rock-salt PbSe [Fm3̄m], (001) facet, t_film = 9.2 Å
functional: HSE03
calculated minimum vertical band gap: 1.080 eV
experimental value: bulk PbSe (rocksalt, Fm-3m): smallest direct gap = 0.29 eV (300 K)

BiFS₂Sr [P4/nmm]
functional: vdW-DF
calculated minimum vertical band gap: 0.844 eV
experimental value: optical gap = 1.07 eV (at an unstated temperature, by optical absorption, on a powder)

SrBiO2I [Cmcm]
functional: HSEsol
calculated minimum vertical band gap: 4.154 eV

Ge₂SeTe [P2₁/m], two-dimensional crystal, 2-layer stack
functional: DFT-LDA
calculated minimum vertical band gap: 0.893 eV

1T-Se₂Sn [P3̄m1]
functional: HSE06@PBE
calculated minimum vertical band gap: 1.486 eV
experimental value: smallest direct gap = 1.62 eV (CdI2 type (C6), direct transition, optical absorption)

GaInPSb [R3m], (112̄0) facet, t_film = 4.3 Å
functional: GGA-PBE
calculated minimum vertical band gap: 1.578 eV

HfSSe [P3̄m1], two-dimensional crystal, 2-layer stack
functional: HSE03
calculated minimum vertical band gap: 2.159 eV

Al₅As₂P₃ [Imm2], (010) facet, t_film = 9.8 Å
functional: HSE06@PBE
calculated minimum vertical band gap: 1.913 eV

SSeSn [I4₁md]
functional: HSE
calculated minimum vertical band gap: 1.391 eV

rock-salt ZnO [Fm-3m], (001) surface, 8.5 Å film
functional: HSE06@PBE
calculated minimum vertical band gap: 3.751 eV
experimental value: bulk ZnO (wurtzite, P63mc): band gap = 3.37 eV

rock-salt CsCl [Fm-3m]
functional: HSE06@PBE
calculated minimum vertical band gap: 6.351 eV
experimental value: CsCl (Pm-3m): band gap = 8.0 eV

alpha-GeSe, two-dimensional crystal, 1-layer
functional: RPBE
calculated minimum vertical band gap: 1.154 eV
experimental value: GeSe (Pnma): smallest direct gap = 1.52 eV (nanostructure, 4 layers, diffuse reflectance)